C2Cl2FNS (P212121): calculated and measured properties

Volume. Calculations give 19.71 Å³/atom with r2SCAN+D3(BJ), 19.25 Å³/atom with rVV10, 19.84 Å³/atom with r2SCAN+D4, 19.91 Å³/atom with PET-MAD-S 1.6+D3(BJ) (machine-learned potential), 20.9 Å³/atom with HSE06+D3 and 19.25 Å³/atom with r2SCAN+rVV10. Measurements give 20.56 Å³/atom (193 K, diffraction).